1. CsMnBr3 in P6_3/mmc, #194, under biaxial strain of -2% in the (0001) plane: GGA-PBEsol (remark: not the ground state) highest spin moment of any atom 4.367 Bohr magnetons, magneto-crystalline anisotropy energy per atom (positive values indicate an easy axis) -0.028 meV per atom, magnetocrystalline anisotropy energy density (positive for an easy axis) -0.147 MJ/m³, orbital moment m_orb of the most strongly magnetic element 0.012 Bohr magnetons, energy difference ΔE with respect to the unstrained lattice 3.264 meV per atom, mean in-plane stress (negative in compression) -0.820 GPa [measured: unstrained CsMnBr3 (P63/mmc): ordered moment 3.3 μB (for Mn, extrapolated to 0 K, by neutron scattering)]
2. GaBNP in C2/m: r2SCAN meta-GGA CBM effective mass 0.43 m_e
3. In3PSb2 in P4/mmm, #123: MACE-MPA-0 (machine-learned potential) formation energy from the elements 0.17 eV atom⁻¹
4. Mg2AgAlTe4 in I-42m, #121: evGW@r²SCAN theoretical bandgap 3.30 eV
5. alpha-V2O5, [001]–[010] shear strain: +4.5%: DD-RSH-CAM theoretical bandgap 4.29 eV [measured: unstrained V2O5 (Pmmn): band gap 2.3 eV]
6. SrS3 in Aea2, +2.4% biaxial strain in the (001) plane, other dimensions held: vdW-DF3-opt1 hole eff. mass (directional harmonic avg.) 0.773 m_e
7. BaSrNi2Sn2 in Cm, #8, biaxially strained by +1.5% in the (001) plane, cell otherwise fixed: r2SCAN meta-GGA average nearest-neighbor distance 2.670 Å, smallest first-neighbour distance of barium 2.979 Å, maximum first-shell bond length around barium 2.979 Å
8. MgLaIrGe2 in I-4m2, #119, uniaxial [001] strain of +2.4%: TPSS volume 19.9 A^3/atom